PtZnC4N4 (P42/mcm): calculated and measured properties

### Lattice constant c
| source | value | notes |
|---|---|---|
| expt. | 13.455 Å | single crystal, 291 K, single-crystal X-ray diffraction |
| r2SCAN | 13.42 Å | calculated |
| HSE06 | 13.28 Å | calculated |

### Lattice constant a
| source | value | notes |
|---|---|---|
| expt. | 5.359 Å | single crystal, 291 K, single-crystal X-ray diffraction |
| r2SCAN | 5.353 Å | calculated |
| HSE06 | 5.444 Å | calculated |